## (11-20) hexagonal Ni2SnSb surface (P-6m2), thickness t = 3.9 Å
DFT-r2SCAN results
work function: 4.64 eV

## Y2AuZn (Fm-3m)
DFT-r2SCAN results
theoretical band gap: 0.00 eV

## hexagonal Hf4ZnInC2 (P-6m2)
PET-MAD-S 1.6 (machine-learned potential) results
lowest optical phonon at the zone centre (negative if imaginary): 40.49 cm⁻¹

## tetragonal Ni8In2Bi (P4/mmm), neutral vacancy on the In sublattice (VIn), 44-atom supercell, elemental reference states
MACE-MPA-0 (machine-learned potential) results
defect formation energy: 2.38 eV

## (100) γ-TeO2 surface (P212121), thickness t = 10.7 Å
DFT-r2SCAN results
electron affinity: 3.71 eV

## Ba3Sr3ZrO8 (C2/m)
DFT-PBEsol results
bulk modulus: 86 GPa

## hexagonal Ti2Sn (P63/mmc)
DFT-PBEsol results
volume: 17.7 Å³/atom
lab value: volume 17.81 Å³/atom (diffraction)

## hexagonal Hf6RuAl2 (P-62m), neutral vacancy on the Al sublattice (VAl), 27-atom supercell, elemental reference states
DFT-r2SCAN results
defect formation energy: 3.25 eV

## tetragonal SrMg2In9 (P4/mmm)
DFT-PBEsol results
density of states within about 0.4 eV of the Fermi level: 0.453 states/eV per atom

## (110) tetragonal Ti5Zn4Al surface (P4/mmm), thickness t = 7.9 Å
DFT-r2SCAN results
density of states within about 0.2 eV of the Fermi level: 0.583 states/eV per atom
spin polarisation near the Fermi level: 2.30 %
largest spin moment on one atom: 1.287 μB

## monoclinic Tl2MoO4 (C2), W-on-Mo substitution (WMo), 1 out of 4
HISS results
theoretical widest gap near the Fermi level: 4.708 eV
theoretical gap between filled and empty levels: 4.708 eV

## triclinic Rh3Ga5 (P-1), Ge-on-Ga substitution (GeGa) (site 3 of 5), 1 out of 20
r²SCAN+SOC results
remark: doubtful: it includes the strain energy of another functional's geometry
substitution energy: 0.50 eV

## orthorhombic NbPtPd4 (Cmmm), neutral Pt-on-Nb antisite (PtNb), 36-atom supercell, elemental reference states
DFT-PBEsol results
defect formation energy: 1.71 eV

## KCl2 (C2/m)
DFT-HSE06 results
theoretical band gap: 4.37 eV

## (110) tetragonal Rh3PtAl4 surface (P4/mmm), thickness t = 10.4 Å
DFT-r2SCAN results
density of states within about 0.2 eV of the Fermi level: 0.357 states/eV per atom

## (11-20) rhombohedral V2IrC surface (R3m), thickness t = 4.2 Å
HSEsol results
remark: doubtful: it includes the strain energy of another functional's geometry
surface energy: 3.58 J/m2